Compound  Symmetry  System  Method  Remark  Calculated lowest direct band-gap energy E_dir [eV]  experiment
Al5PAs3Sb(0 1 0) surface  Cm  t_film = 8.1 Å  PBEsol  -  1.060  -
Bi2Sb2Se3Te3  C2/m  sheet, 1 layer  HSE06  -  1.349  -
WMoSe3Te  C2/m  sheet, 2 layers  r2SCAN  -  1.355  -
ZrS2  P-3m1  -  HSE06@PBE  -  2.569  -
wurtzite BP(11-20) surface  P6_3mc  t_film = 6.3 Å  r2SCAN  -  1.737  BP (F-43m): smallest direct gap 4.25 eV (film, photo- and electroreflectance)
Sb2Te3  R-3m  sheet, 3 layers  HSE06  -  0.416  -
B1 NaCl(1 1 0) surface  -  t_film = 16.1 Å  HSE06@PBE  -  5.611  bulk NaCl (Fm-3m): band gap 8.75 eV (at an uncertain temperature)
vacancy-ordered double perovskite Cs2SnI6  -  -  PBE0@PBE  -  1.696  -
galena (PbS)  Fm-3m  (1 1 0) face, t_film = 12.5 Å  PBEsol  -  0.942  bulk PbS (rocksalt, Fm-3m): smallest direct gap 0.41 eV (300 K, direct)
ZnO  -  (110) surface slab, ~10 Å thick, outermost Zn replaced by Cd  HSE06@PBE  -  1.793  -
zinc-blende GaAs  F-43m  -  HSE06@PBE  -  0.866  band gap 1.43 eV (zincblende)
alpha-Bi2Se3  -  -  PBE+D3(BJ)  -  0.155  band gap 0.3 eV (rhombohedral, single crystal)
Al2SeS  P6_3mc  ultrathin sheet, 2 monolayers  HSE06  -  3.342  -
ZrSnO4  I41/amd  (001) surface, 3.4 Å film  PBE  -  0.896  -
W2S3Se  P2_1/m  -  HSEsol  -  1.908  -
BaHCl  -  (100) surface slab, ~9 Å thick, outermost Ba replaced by Ca  HSE06@PBE  -  5.272  -
SnGeBi4Te8  C2/m  -  PBE0@PBE  -  1.182  -
GaAlAsSb  P3m1  (11-20) surface, 4.2 Å film  r2SCAN  -  1.869  -
diamond cubic Si  Fd-3m  -  PBE  -  2.615  smallest direct gap 3.5 eV (approximate value)
Al5P3As2  -  (100) film, about 8 Å thick ({110} on the underlying cubic axes), with N for the outermost As  HSE06  -  2.223  -
Hf2TiS3Se3  Cm  sheet, 2 layers  HSE06  -  1.032  -
wurtzite GaN(10-10) surface  P6_3mc  t_film = 11.0 Å  r2SCAN  -  2.130  bulk GaN (2H, P63mc): band gap 3.44 eV (direct)
MgCd2ZnS4(0 1 0) surface  Cm  t_film = 4.0 Å  PBEsol+D3  -  3.056  -
AgBiAsI  R3m  (11-20) surface, 12.5 Å film  PBEsol  doubtful: the cells may differ in a second way, such as a distortion that only some of them made, so their differences needn't come from the stated change  0.916  -
GeCSi4  P-1  -  PBEsol  -  0.454  -
In2GaAlP4(11-20) surface  P3m1  t_film = 4.0 Å  HSE06@PBE  -  2.822  -
Bi2S3  R-3m  sheet, 1 layer  r²SCAN+D4  -  1.760  Bi2S3 (Pnma): smallest direct gap 1.7 eV (electrodeposited film)
H2P2ZrO6  P-3m1  ultrathin sheet, 2 monolayers  HSE06@PBE  -  6.397  -
beta-RuP4(0 0 1) surface  -  t_film = 11.7 Å  PBE  -  0.319  bulk RuP4 (h, triclinic, P-1): band gap 0.64 eV (powder, 400 to 550 K, thermal gap, twice the resistivity activation energy, resistivity vs temperature)
HgCd2S2Se(11-20) surface  P3m1  t_film = 4.3 Å  LDA  -  1.607  -
ScInN2(11-20) surface  R-3m  t_film = 9.8 Å  PBEsol  -  0.490  -
tetragonal ZrO2(1 0 0) surface  -  t_film = 9.0 Å  HSE06@PBE  -  4.978  ZrO2 (tetragonal, P42/nmc): smallest direct gap 5.87 eV (film, nanostructure, 5 nm layers in Al2O3 nanolaminate, Al2O3 absorption subtracted, optical transmission and reflection)